Calculated properties

With HSE12, we obtain for YFeCd5 (space group P4/mmm) (+1.6% biaxial strain in the (110) plane, other dimensions held) (remark: not the ground state) a density of states N(E) averaged over approximately E_F ± 0.4 eV of 0.432 states/eV per atom and a maximum site-projected spin moment of 3.193 Bohr magnetons.

Calculations on CClN (space group Pmmn) with rVV10 (remark: doubtful) yield a unit-cell parameter a of 3.785 Å. Measurements on it find a = 3.977, b = 5.684, c = 5.74 Å (diffraction, on the paper's own axes).

Calculations on AlPrBaO4 (space group I4mm) with ωB97X yield a volume of 13.6 Å³ per atom.

With r²SCAN+D3(BJ), we obtain for C8H8I4 (space group P21/c) (constrained to the C8H8Br4 lattice) a m_e* of 1.34 m0.

Calculations on NiCo5Ge4 (space group Pm) with r2SCAN yield a total magnetic moment per atom of 0.51 μB/atom.

With rev-vdW-DF2, we obtain for SnNi5S2 (space group I4/mmm) a density of states N(E) averaged over approximately E_F ± 0.2 eV of 0.690 states/eV per atom.

Calculations on Nb7Ni (space group Im-3m) (on the lattice of V7Ni) with PET-OMat-S (machine-learned potential) yield an arithmetic mean of the Voigt and Reuss shear moduli of 127.3 GPa, a Young's modulus E in the Hill approximation of 353.4 GPa, a C11 of 693.5 GPa, a C12 of 446.9 GPa, a C44 of 130.0 GPa and a polycrystalline Poisson's ratio ν (Hill average) of 0.389.

Calculations on In2AlGa3Li2 (space group Immm) with HSE06 yield a volume of 18.8 Å³ per atom.

With PBEsol, we obtain for Ru6CoCu (space group Pm-3) a theoretical E_gap of 0.00 eV.

Calculations on RhV (space group P4/mmm) (under uniaxial strain of +2% in the [100] direction) with TASK yield a density of states N(E) averaged over approximately E_F ± 0.2 eV of 1.034 states/eV per atom and a ⟨v_F⟩ of 4.535 10⁵ m/s.

With PET-OMAD-S (machine-learned potential), we obtain for Ca2Pt2GaSn3 (space group Cm) an enthalpy of formation of -0.79 eV/atom.

Calculations on LaTiNO2 (space group I212121) with PBE0 yield a theoretical E_gap of 3.02 eV.

Calculations on baddeleyite (ZrO2) (under uniaxial strain of -1.5% in the [001] direction) with r2SCAN (remark: doubtful) yield a m_e* of 1.47 m0.

Calculations on NbGaBa2O6 (space group P4/mmm) (under uniaxial strain of -2.4% in the [100] direction) with MACE-MPA-0 (machine-learned potential) (remark: without LO-TO splitting) yield a highest phonon wavenumber at q = 0 (without LO–TO splitting) of 642 1/cm.

With PBEsol+D3(BJ), we obtain for ZnSiN2 (space group R3m) (constrained to the ZnGeN2 lattice) a theoretical direct gap E_g,dir of 0.332 eV.

Calculations on Hf2Zn3Si (space group Fmmm) with PBEsol yield a density of states N(E) averaged over approximately E_F ± 0.4 eV of 0.322 states/eV per atom.